{"compound": "AlAgPtSc", "space_group": "F-43m", "system": "with the lattice vectors of ScPtCuAl", "method": "r²SCAN", "density of states within about 0.2 eV of the Fermi level [states/eV per atom]": 0.410, "mean Fermi velocity [10⁵ m/s]": 6.159, "shear modulus (Hill average) [GPa]": 49.54, "Young's modulus (Hill average) [GPa]": 137.2, "elastic constant C11 [GPa]": 233.4, "elastic constant C12 [GPa]": 180.9}
{"compound": "VPbF6", "space_group": "R-3m", "method": "HSE", "volume [Å³/atom]": 13.3}
{"compound": "Hg3PI3", "space_group": "Pm", "method": "mBJ", "hole mass (harmonic mean over directions) [m_e]": 0.591}
{"compound": "BiBaSe2F", "space_group": "P4/nmm", "system": "+1.5% uniaxial deformation along [110]", "method": "r²SCAN", "energy relative to the unstrained cell [meV/atom]": 1.456, "uniaxial stress, positive in tension [GPa]": 1.198}
{"compound": "MnBr2", "space_group": "P4/nbm", "method": "GGA-PBEsol", "net magnetic moment [μB/atom]": 0.00}
{"compound": "CuNi3", "space_group": "Pmmn", "method": "MACE-MPA-0 (machine-learned potential)", "formation energy [eV/atom]": 0.05}
{"compound": "Fe3Co4Sn2", "space_group": "P-3m1", "method": "PBEsol+SOC", "density of states within about 0.2 eV of the Fermi level [states/eV per atom]": 0.873, "largest spin moment on one atom [μB]": 2.842, "largest orbital moment on one atom, in size [μB]": 0.063}
{"compound": "C4H3BrN2", "space_group": "P2_1/c", "method": "HSE06+D3(BJ)", "calculated smallest direct gap [eV]": 4.512}
{"compound": "CuS", "space_group": "C2/c", "method": "BEEF-vdW", "remark": "doubtful: it relaxed to a cell whose proportions differ from the given one's by over 8%", "volume [Å³/atom]": 17.6, "experiment": "CuS (P63/mmc): volume 16.96 Å³/atom (295 K, diffraction)"}
{"compound": "Hg3ZnP8", "space_group": "C2/m", "system": "(100) plane strained biaxially by +1.5%", "method": "r²SCAN+D3(BJ)", "calculated band gap [eV]": 0.00}
{"compound": "Y3BiO7", "space_group": "Cmcm", "method": "SevenNet-0 (machine-learned potential)", "lowest optical phonon at the zone centre (negative if imaginary) [cm⁻¹]": 60.39}
{"compound": "Fe6ScGe4", "space_group": "R-3m", "system": "moments aligned in the same direction", "method": "r²SCAN", "remark": "doubtful", "volume [Å³/atom]": 13.7}
{"compound": "MoNbTe4", "space_group": "Amm2", "system": "uniaxial strain ∥ [100]: +1.6%, transverse dimensions constant", "method": "HSE", "calculated band gap [eV]": 0.00}
{"compound": "GaNiPdPt", "space_group": "Pmmm", "method": "HSE12s", "calculated band gap [eV]": 0.00}
{"compound": "Al8Ru2Ni3Rh3", "space_group": "P4/mmm", "system": "+1% biaxial strain parallel to (001), zero out-of-plane strain", "method": "r²SCAN+SOC", "calculated band gap [eV]": 0.00}
{"compound": "wolframite-type WMgO4", "system": "-0.5% uniaxial deformation along [010]", "method": "HSE", "calculated smallest direct gap [eV]": 4.998, "energy relative to the unstrained cell [meV/atom]": 0.192, "uniaxial stress, positive in tension [GPa]": -0.906, "experiment": "WMgO4 (P2/c): optical gap 4.17 eV (at an unstated temperature, by ultraviolet–visible spectroscopy, on a sample made by solid-state reaction)"}